Simulation summary

Cu1 Fe3 S5 (space group P2₁) was studied in r2SCAN, where its computed lowest direct bandgap equals 0.63 eV.
Experimentally, F4 Sn1 (I4/mmm) has a formation enthalpy of -2.428 eV/atom. Within r2SCAN, F4 Sn1 (space group I4₁md) is found to have an enthalpy of formation of -2.58 eV/atom.
Co2 Lu1 P1 (space group Cmcm) was studied in PBE, where its V/N equals 14.2 Å³/atom.
Within r2SCAN, Li2CoGeO4 (space group Pc) is found to have an enthalpy of formation of -1.89 eV/atom.
As1 Sb1 Te3 (space group R3c) was studied in r²SCAN+rVV10, where its V/N equals 36.6 Å³/atom.
In the lab, Ag1 Cl3 Cs1 (I4/mmm) shows a volume of 28.23 Å³/atom (diffraction). Within r²SCANh, Ag1 Cl3 Cs1 (space group I4/mmm) is found to have a V/N of 28.6 Å³/atom.
Cl3 Pb1 Rb1 (space group Im-3) was studied in r2SCAN, where its density ρ equals 3.83 g/cm^3 and its atomization energy per atom equals 3.22 eV/atom.
Within r²SCAN+rVV10, Ge1 Ta2 Te4 (space group P2/m) is found to have a V/N of 26.2 Å³/atom.
Within r2SCAN, Ti5Al11 (space group I-4m2) is found to have a magnetization M of 0.00 Bohr magnetons per atom.
Within r2SCAN, F2 Li1 Lu1 O1 (space group Pca2₁) is found to have a magnetization M of 0.00 Bohr magnetons per atom.
skutterudite RhSb₃ was studied in r2SCAN, where its magnetization M equals 0.00 Bohr magnetons per atom.
Fe1 La1 N2 (space group P3₁21) (double counting: following, kelvin: 1200) was studied in PBEsol+DMFT at 1200 K, where its share of the density of states projected onto magnetic ions at the poorer gap edge in dynamical mean-field theory (0 if there is no gap or a wide band sets it) equals 42 %.
Ca3 P4 Sr3 (space group P3m1) was studied in r2SCAN, where its ε_elec from r2SCAN equals 6.04.
Within r²SCAN+rVV10, BiCdO2I (space group Amm2) is found to have an enthalpy of formation of -1.18 eV/atom.
Cs2CaSnCl6 (space group Fm-3m) was studied in r²SCAN+rVV10, where its density ρ equals 3.25 g/cm^3, its formation energy ΔE_cp relative to the most competing phases equals 30 meV per atom and its atomization energy per atom equals 3.69 eV/atom.
Experiment gives F3 K1 V1 (cubic perovskite, Pm-3m) a Curie-Weiss temperature of -220 K (magnetic susceptibility). Within r²SCAN linear response, F3 K1 V1 (space group P6₃/mmc) (transition: Néel) is found to have a Weiss temperature from linear-response exchange parameters of -540 K, a spin-wave bandwidth (linear response) of 79 meV and a spin-wave velocity (linear response) of 29.6 km/s.
Within r²SCAN+U, with Eu²⁺ and U = 5 eV, Eu1 Ga2 Ru1 (space group Cmcm) is found to have a r2SCAN+U band gap including 4f electrons of 0.00 eV.
Within r2SCAN, Li1 Sn1 Te2 (space group I4₁/amd) is found to have a computed electronic band gap of 0.00 eV.
Within r2SCAN, Os3 Re1 Th2 (space group R-3m) (remark: metallic, and in good metals electrons carry most of the heat) is found to have a mean sound velocity (Debye average) of 1.80 km/s, a maximum speed of sound in any direction of 4.41 km/s, a slowest speed of sound in any crystal direction of 1.22 km/s, a polycrystalline acoustic impedance of 69.3 MRayl and a Cahill minimum thermal conductivity κ_min at 300 K of 0.53 W/mK.
Mg38O38S3 (space group P2) was studied in r²SCAN+rVV10, where its density ρ equals 3.45 g/cm^3, its formation energy ΔE_cp relative to the most competing phases equals 30 meV per atom and its atomization energy per atom equals 5.24 eV/atom.
Within r2SCAN, Sr2ZnS3 (space group Pnma) is found to have a magnetization M of 0.00 Bohr magnetons per atom.
Ge1 Lu2 Mo1 O8 (space group I-4) was studied in r2SCAN, where its V/N equals 11.4 Å³/atom.
TiMn5Ga3Sn (space group R3m) was studied in r²SCAN+rVV10, where its V/N equals 15.1 Å³/atom.
Within PBEsol, Ag1 Ca2 Se4 Y1 (space group P4/mmm) is found to have a V/N of 23.9 Å³/atom.